* Ti3Ru [Immm, no. 71], biaxial ε_∥ = -1%, (001) plane: PET-MAD-S 1.6 (machine-learned potential) strain energy per atom 2.735 meV per atom, average in-plane stress (tensile positive) -2.745 GPa
* ReWCr10 [C2/m, no. 12]: r2SCAN (remark: doubtful) net magnetic moment μ 0.03 μ_B/atom
* cadmium gallate [P-42m, no. 111]: TASK calculated band gap 3.15 eV; vs lab value: CdGa2O4 (Fd-3m): band gap 3.5 eV (powder, diffuse reflectance)
* IrRhZnAl [F-43m, no. 216], biaxial ε_∥ = -0.8%, (110) plane: optB88-vdW mean density of states in a window of roughly ±0.2 eV centred on E_F 0.259 states/eV per atom, mean carrier speed at the Fermi energy 8.899 10⁵ m/s, strain energy per atom 2.149 meV per atom, average in-plane stress (tensile positive) -3.146 GPa
* CaMgBiI [R-3m, no. 166]: mBEEF (remark: doubtful: it includes the strain energy of another functional's geometry) formation energy -1.08 eV atom⁻¹
* RhNiAl2 [Fm-3m, no. 225]: HSE06 (remark: doubtful: it includes the strain energy of another functional's geometry) formation energy -0.98 eV atom⁻¹
* Ba2MgO3 [Immm]: DSH calculated direct band gap 4.694 eV
* V2CuS4 [Imm2], at 10 GPa: WC mean density of states in a window of roughly ±0.2 eV centred on E_F 0.595 states/eV per atom
* B2AsP [Cm, no. 8]: GFN1-xTB (tight binding) volume 12.5 Å³/atom
* CsAg2Br3 [Immm, no. 71]: SevenNet-0+D3(BJ) (machine-learned potential) incompressibility 25 GPa
* Sr2ZnTe2F2 [P-4m2, no. 115]: r2SCAN lattice parameter along the a axis 4.242 Å, cell parameter along the c axis 9.341 Å, volumetric mass density 5.275 g/cm3, avg. NN distance r_NN 2.574 Å, minimum first-shell distance around Te 2.665 Å, longest Te–neighbour distance in the first coordination sphere 2.665 Å
* RbTlPb2Cl6 [R3, no. 146]: PET-MAD-S 1.6 (machine-learned potential) incompressibility 20 GPa
* beryllium sulfide [P42/mnm, no. 136], +1% strain along [001], no Poisson relaxation: TPSS calculated band gap 3.58 eV; vs lab value: unstrained BeS (F-43m): band gap 5.5 eV
* MgNb2Ru3 [P4/mmm, no. 123]: PET-OMat-S (machine-learned potential) lowest optical phonon frequency at Γ (imaginary shown as negative) 89.50 1/cm
* Cs2PtF4Cl2 [I4/mmm, no. 139]: r2SCAN+SOC calculated band gap 2.15 eV
* Be2Zn3S4Se [I-4m2], +3.6% shear strain between [100] and [001]: evGW0@r2SCAN calculated direct band gap 4.276 eV
* MgAgIn [F-43m, no. 216]: r2SCAN incompressibility 59 GPa
* TiTaGaC [P-3m1, no. 164], biaxial ε_∥ = +3%, (0001) plane: r2SCAN+SOC mean density of states in a window of roughly ±0.2 eV centred on E_F 0.335 states/eV per atom, strain energy per atom 26.32 meV per atom, average in-plane stress (tensile positive) 9.645 GPa
* HgZn5S4Te2 [R3, no. 146], applied [11-20]–[0001] shear of +4.5%: r2SCAN strain energy per atom 3.267 meV per atom, shearing stress (τ) 0.989 GPa
* Mg2Al5In [C222, no. 21]: HSE12 volume 18.7 Å³/atom
* AgBO2 [I-42d]: r2SCAN+rVV10 lowest optical phonon frequency at Γ (imaginary shown as negative) 108.8 1/cm, average lattice thermal conductivity at 300 K 9.227 W m-1 K-1, κ_L perpendicular to c at 300 K 9.428 W m-1 K-1, κ_L,c(300 K) 8.823 W m-1 K-1, average lattice thermal conductivity of the isotopically pure crystal at 300 K 9.335 W m-1 K-1
* LaO [Fm-3m]: WC calculated band gap 0.00 eV; vs lab value: band gap 0 eV (NaCl type, metallic, no gap)
* Sc2NiAl [P4/mmm]: HSE06 (remark: without LO-TO splitting) highest Γ-point phonon frequency 284 1/cm
* CuBi2MnO6 [C2/m, no. 12]: PBEsol+DMFT (remark: not the ground state) largest paramagnetic-state d-shell local moment at long times 2.952 Bohr magnetons, maximum equal-time d-shell moment 3.149 Bohr magnetons
* In2GaB6 [R-3m, no. 166]: r2SCAN volume 11.0 Å³/atom
* HfTiN2O [I4mm, no. 107]: HSE12 calculated band gap 2.52 eV
* MgHgZn2S4 [P-4m2, no. 115]: HISS incompressibility 72 GPa
* Zn2AlBiO6 [R3, no. 146]: r2SCAN formation energy -1.76 eV atom⁻¹
* Ti2W [I4/mmm, no. 139], (001)-plane biaxial strain: +3%, cell clamped out of plane: SevenNet-0 (machine-learned potential) strain energy per atom 33.77 meV per atom, average in-plane stress (tensile positive) 10.45 GPa
* AgCd2InS4 [I-42m, no. 121]: PBEsol (remark: doubtful) static k value 10.7
* Ba2SrCa [F-43m, no. 216]: rMS-RPBEl mean density of states in a window of roughly ±0.2 eV centred on E_F 1.471 states/eV per atom
* GaAl3N4 [P-43m, no. 215], biaxial ε_∥ = -1.5%, (111) plane: PBEsol volume 10.5 Å³/atom